Simulation summary

Crystal  Space group  Case  Functional  Remark  Result  observed
trigonal SnGeTi2O8  P3, no. 143  at 6 GPa  PBEsol  -  directionally averaged hole effective mass (harmonic mean) 2.805 m_0  -
hexagonal copper bromide CuBr  P63mc, no. 186  in the CuCl lattice  PET-OMAD-S (machine-learned potential)  without LO-TO splitting  highest optical phonon frequency at Γ 261 1/cm  unstrained CuBr (F-43m): highest zone-centre phonon 138 cm⁻¹ (single crystal, 80 K, Raman)
tetragonal lead cadmium telluride Pb3CdTe4  I4/mmm, no. 139  -  PBEsol  -  average DOS within approximately ±0.4 eV of the Fermi level 0.261 states/eV per atom; relative energy vs. Imma ordering 3.809 meV/atom  -
hexagonal thallium niobium silicide TlNbSi2  P63mc, no. 186  -  PET-MAD-S 1.6 (machine-learned potential)  -  ΔE_f 0.3 eV atom⁻¹  -
hexagonal Mg2Ni  -  at 10 GPa  PBE  -  volume change -11.20 %  -
tetragonal lithium gallium oxide LiGaO2  P4/mmm, no. 123  -  PBE+D3  doubtful  directionally averaged hole effective mass (harmonic mean) 1.220 m_0  -
monoclinic Ga4Al2P5As  Cm, no. 8  biaxially strained by +2% in the (001) plane  PBEsol  -  lattice parameter a 14.68 Å; unit-cell edge length b 3.945 Å; cell parameter along the c axis 9.111 Å; density 3.687 g/cm^3; ⟨d_NN⟩ 2.375 Å; shortest Al–neighbor distance in the first coordination shell 2.372 Å  -
Fe6GaSn  P-6m2  spins ferromagnetic  PBEsol  -  lattice parameter a 5.240 Å; cell parameter along the c axis 4.204 Å; density 8.697 g/cm^3; ⟨d_NN⟩ 2.503 Å  -
rhombohedral Li4NCl  R-3m, no. 166  biaxially strained by -2% in the (0001) plane  WC  -  calculated lowest direct bandgap 1.967 eV  -
wurtzite ZnTe  -  biaxially strained by +2.4% in the (0001) plane  bond-order (force field)  -  cell volume per atom 28 Å³ per atom  unstrained ZnTe (P63mc): volume 27.59 Å³/atom (diffraction)
monoclinic strontium zinc nitride SrZn2N2  P2/m, no. 10  uniaxial strain ε = +1.6% along [100]  rev-vdW-DF2  -  cell volume per atom 15 Å³ per atom  -
TiSi2O6  C222  +2% biaxial strain in the (001) plane  r2SCAN  -  calculated lowest direct bandgap 4.534 eV  -
rhombohedral cadmium chloride CdCl2  R-3m, no. 166  biaxially strained by +2% in the (0001) plane  RPBE+D3  -  cell volume per atom 27 Å³ per atom  unstrained CdCl2 (R-3m): volume 24.94 Å³/atom (diffraction)
trigonal Hg3STe2  P3m1, no. 156  uniaxial strain ε = -0.75% along [0001]  PBE+D3  -  lowest optical phonon frequency at Γ (imaginary shown as negative) 12.16 1/cm  -
monoclinic Al2SbBr  Cm, no. 8  -  PBE+D3  -  directionally averaged hole effective mass (harmonic mean) 0.748 m_0  -
monoclinic indium copper oxide In3Cu5O4  C2/m, no. 12  -  PBEsol  -  cell volume per atom 16 Å³ per atom  -
Mg2ZnO3  P-3m1  -3.6% uniaxial strain along [0001]  GW (G0W0 from PBE)  -  calculated bandgap 5.0 eV  -
orthorhombic sodium lithium sulfide Na5LiS6  Amm2, no. 38  biaxially strained by +2.4% in the (010) plane  r2SCAN  -  calculated lowest direct bandgap 1.913 eV  -
LaMn2Li3  P6/mmm  +2.4% uniaxial strain along [1-100]  PBE  -  average DOS within approximately ±0.4 eV of the Fermi level 0.776 states/eV per atom; largest atomic spin magnetic moment 3.579 Bohr magnetons  -
tetragonal strontium lead ruthenium oxide Sr2PbRuO6  P4/mmm, no. 123  -  r2SCAN  doubtful: it includes the strain energy of another functional's geometry  ΔE_f -1.9 eV atom⁻¹  -
PbTiO3  Pm-3m  on the lattice of PbSnO3  PBE  doubtful  directionally averaged hole effective mass (harmonic mean) 1.733 m_0  -
monoclinic calcium hafnium nickel silicide CaHfNi4Si4  C2/m, no. 12  uniaxial strain ε = -1% along [100]  PBEsol  -  cell volume per atom 14 Å³ per atom  -
Co2AgCu  R3m  -  EAM (force field)  -  B_0 138 GPa  -
trigonal CdZn2SeTe2  P3m1, no. 156  -  B3LYP  -  calculated lowest direct bandgap 1.421 eV  -
spinel CdIn2Se4  -  -  MACE-MPA-0 (machine-learned potential)  -  cell volume per atom 28 Å³ per atom  -
monoclinic In2AlPAs2  Cm, no. 8  uniaxial strain ε = -0.8% along [010]  vdW-DF  -  directionally averaged hole effective mass (harmonic mean) 0.168 m_0  -
trigonal hafnium titanium oxide Hf2TiO6  P-3m1, no. 164  -  PBEsol  -  directionally averaged hole effective mass (harmonic mean) 0.696 m_0  -
H2CoO2  P-3m1  -1.5% biaxial strain in the (0001) plane, other dimensions held  r2SCAN  -  spin polarization near the Fermi level -100 %; largest atomic spin magnetic moment 2.702 Bohr magnetons  -
InN  P63/mmc  -  PBE+D3(BJ)  -  cell volume per atom 13 Å³ per atom  InN (P63mc): volume 15.39 Å³/atom (diffraction)
orthorhombic AgAl intermetallic  Pmmn, no. 59  biaxially strained by +1.2% in the (010) plane  EAM (force field)  doubtful: it relaxed to a cell whose proportions differ from the given one's by over 8%  cell volume per atom 17 Å³ per atom  unstrained AgAl (R-3m): volume 17.18 Å³/atom (diffraction)
tetragonal PbSnSeTe  P4/mmm, no. 123  uniaxial strain ε = +1.5% along [100]  PBE  -  strain energy E_s 1.050 meV/atom; uniaxial stress (tension positive) 0.756 GPa  -
hexagonal Rb2Zn3N2Te  P6/mmm, no. 191  -  LDA  -  electron effective mass 0.21 m_0  -